BaY2Te4 (Pnma): calculated and measured properties

Volume. Experiment gives 34.95 Å³/atom (diffraction). Calculations give 34.49 Å³/atom with HSEsol, 35.34 Å³/atom with r2SCAN+rVV10, 35.97 Å³/atom with DFT-r2SCAN and 35.65 Å³/atom with DFT-HSE06.